cubic ZrO2 in Fm-3m was studied in DFT-PBE, where its lattice parameter a equals 5.116 Å, its mass density equals 6.113 g/cm^3, its average nearest-neighbor distance ⟨dNN⟩ equals 2.215 Å, its shortest Zr–X distance (X in the first shell) equals 2.215 Å and its d_max from Zr to its first coordination shell equals 2.215 Å. In experiments on it, a = 5.07 Å (fluorite) and the density is 5.89 g/cm³ (cubic, single crystal).
Within DFT-PBE, Pt5Ni3Ge2Si6 in Pm (-2.4% uniaxial strain along [100]) is found to have a lattice parameter a of 5.410 Å, a unit cell dimension b of 3.583 Å, a unit-cell parameter c of 11.94 Å, a mass density of 10.52 g/cm^3, an average nearest-neighbor distance ⟨dNN⟩ of 2.380 Å and a shortest Pt–X distance (X in the first shell) of 2.391 Å.
cubic Sc3BePS4 in P-43m, no. 215 was studied in DFT-PBE (remark: without LO-TO splitting), where its maximum zone-center phonon frequency (no LO-TO splitting) equals 629 cm^-1.
rhombohedral VZr4C5 in R-3m, no. 166 (+1.5% (0001) biaxial strain, out-of-plane dimension fixed) was studied in PET-MAD-S 1.6 (machine-learned potential), where its E(ε) − E(0) equals 9.230 meV atom⁻¹ and its ⟨σ∥⟩ (tension positive) equals 7.840 GPa.
Within PET-MAD-S 1.6 (machine-learned potential), Ag5CuBi2 in Pmm2 is found to have an E_f of 0.1 eV per atom.
orthorhombic GaYTe2H2 in Pmm2, no. 25 was studied in DFT-PBEsol (remark: doubtful), where its average nearest-neighbor distance ⟨dNN⟩ equals 2.309 Å and its unit-cell parameter c equals 7.819 Å.
monoclinic TiZr2HfO8 in Cm, no. 8 was studied in hybrid DFT (HSE06), where its theoretical band gap equals 4.4 eV.
rhombohedral NbCrC2 in R-3m, no. 166 was studied in DFT-PBE, where its average volume per atom equals 10 Å3/atom.
Within HSE06+D3(BJ), monoclinic AlIn4N2As3 in C2, no. 5 is found to have a theoretical band gap of 0.3 eV.
Within optB86b-vdW, WMoS2Se2 in P3m1 (-3% biaxial strain in the (0001) plane) is found to have a theoretical Eg^dir of 1.681 eV. In experiments on WMoS2Se2 (alloy, P63/mmc), the optical gap is 1.74 eV (nanostructure, UV-Vis absorbance).
hexagonal GaSb in P6/mmm, no. 191 was studied in PET-MAD-S 1.6 (machine-learned potential), where its average volume per atom equals 24 Å3/atom.
Within hybrid DFT (HSE06), a nanosheet of ZrSSe (same cell size and shape as SnSSe) is found to have a theoretical Eg^dir of 1.504 eV.
orthorhombic AlGaP2 in Pmn21, no. 31 was studied in GFN1-xTB (tight binding), where its average volume per atom equals 22 Å3/atom.
monoclinic Ti2VS2Se4 in C2/m, no. 12 (same cell size and shape as VSn2S2Se4) was studied in PBE+D3(BJ), where its net magnetic moment μ equals 0.2 Bohr magnetons per atom.
Within PW91, trigonal GaYN2 in P-3m1, no. 164 is found to have a conduction-band effective mass of 0.25 m0.
orthorhombic ZnSiN2 ((010) biaxial strain, ε = +2%) was studied in HSE06@PBE, where its theoretical Eg^dir equals 4.639 eV.
orthorhombic NbTa3Se16I2 in F222, no. 22 ([001] axis strained uniaxially by +1%) was studied in DFT-PBEsol, where its E(ε) − E(0) equals 0.305 meV atom⁻¹ and its tension-positive uniaxial stress equals 0.417 GPa.
A nanosheet of VSe2 (same cell size and shape as VS2) was studied in PW91 (remark: doubtful), where its average DOS within approximately ±0.2 eV of the Fermi level equals 0.761 states/eV per atom.
Within CHGNet 0.3.0+D3(BJ) (machine-learned potential), orthorhombic TaBiTe4 in Pmn21, no. 31 ((001) biaxial strain, ε = -1.6%) is found to have an E(ε) − E(0) of 0.824 meV atom⁻¹ and a ⟨σ∥⟩ (tension positive) of -0.306 GPa.
orthorhombic Ni2W3 in Immm, no. 71 (same cell size and shape as Fe3Ni2) was studied in PW91, where its theoretical band gap equals 0.0 eV.
Within r2SCAN+rVV10, monoclinic SnTiZr2S8 in C2/c, no. 15 (remark: doubtful: it includes the strain energy of another functional's geometry) is found to have a ΔE relative to the C2/m ordered structure (67% unlike pairs) of -3.274 meV atom⁻¹.
AlCu in Pmmn (+3.6% biaxial strain in the (010) plane, other dimensions held) was studied in DFT-PBE, where its theoretical band gap equals 0.0 eV. Measurements on unstrained AlCu (body-centered orthorhombic) find a band gap of 0 eV (metallic, no gap).
Within DFT (r2SCAN), Ba2TiPbO6 in P4/mmm (at 7.5 GPa) is found to have a theoretical band gap of 0.7 eV.
A nanosheet of MoWSTe3 was studied in hybrid DFT (HSE06) (remark: doubtful), where its electron affinity equals 3.3 eV.